Calculated properties

Mg2SSe (P-4m2), +2.4% biaxial strain in the (001) plane by HSE06@PBE → calculated minimum direct band gap 3.627 eV
AlGaO3 (Cm, no. 8), (001) plane strained biaxially by +2.25% by mBJ → calculated minimum direct band gap 5.094 eV [experimental value: AlGaO3 (alloy, R-3c): band gap 6.45 eV (film, XPS energy-loss onset)]
Ti2La3N3O4 (I-4m2, no. 119), at a pressure of 8 GPa by PBEsol → calculated minimum direct band gap 0.884 eV
Bi2AgS3Br (P21/m, no. 11), uniaxial strain ∥ [100]: -2.4% by LDA → calculated minimum direct band gap 1.060 eV
NbNaSe2 (P63/mmc, no. 194) by GW (G0W0 from PBE) → calculated minimum direct band gap 1.601 eV
S (P3121, no. 152) by GW (G0W0 from PBE) → calculated minimum direct band gap 4.373 eV
4H-GeC, (0001) plane strained biaxially by -2% by LDA+SOC → calculated minimum direct band gap 3.559 eV
tetragonal WO3 (P4/ncc) by PBE0@PBE → calculated minimum direct band gap 3.011 eV [experimental value: WO3 (P21/c): smallest direct gap 3.5 eV (direct optical gap, photoelectrochemical)]
Sc2SeTe2, 2D slab by BLYP → calculated minimum direct band gap 0.901 eV
Al2BiLaO6 (R32, no. 155) by HSE06@PBE → calculated minimum direct band gap 4.071 eV
Ga3P2As (P3m1, no. 156), uniaxial strain ∥ [0001]: +0.75% by LDA → calculated minimum direct band gap 1.206 eV
Ge2S3Se, sheet by r²SCAN → calculated minimum direct band gap 0.653 eV
CdI2, 2D slab, strained +2.25% along both in-plane axes by HSE06 → calculated minimum direct band gap 3.755 eV
MoWS2Se2 (Cm, no. 8), uniaxial strain ∥ [010]: -0.8% by GW (G0W0 from PBE) → calculated minimum direct band gap 1.664 eV [experimental value: MoWS2Se2 (alloy, P63/mmc): optical gap 1.74 eV (nanostructure, UV-Vis absorbance)]
Mg2PCl (R3m, no. 160) by PBEsol → calculated minimum direct band gap 0.190 eV
AlB3N4 (Imm2, no. 44), at a pressure of 3 GPa by PBE+D4 → calculated minimum direct band gap 2.990 eV
GeSi3O8 (C2, no. 5), (001) plane strained biaxially by +1% by PBEsol → calculated minimum direct band gap 4.747 eV
Bi2O3 (P-3m1, no. 164) by HSE06@PBE → calculated minimum direct band gap 2.456 eV [experimental value: Bi2O3 (β, tetragonal, P-421c): band gap 2.58 eV]
Al2AsSb (P-4m2) by LDA → calculated minimum direct band gap 0.624 eV
Mg2SeTe (R3m, no. 160) by HSE03 → calculated minimum direct band gap 2.409 eV
GeSb2Te4, 2D slab by PBE → calculated minimum direct band gap 0.551 eV
AlTlSe2 (I4/mcm, no. 140) by GW (G0W0 from PBE) → calculated minimum direct band gap 1.113 eV
Zn5SSe3Te (Imm2, no. 44), (001) plane strained biaxially by +3% by HSE06 → calculated minimum direct band gap 2.229 eV
SnI2, 2D slab, using the PbI2 cell parameters by PW91 → calculated minimum direct band gap 2.401 eV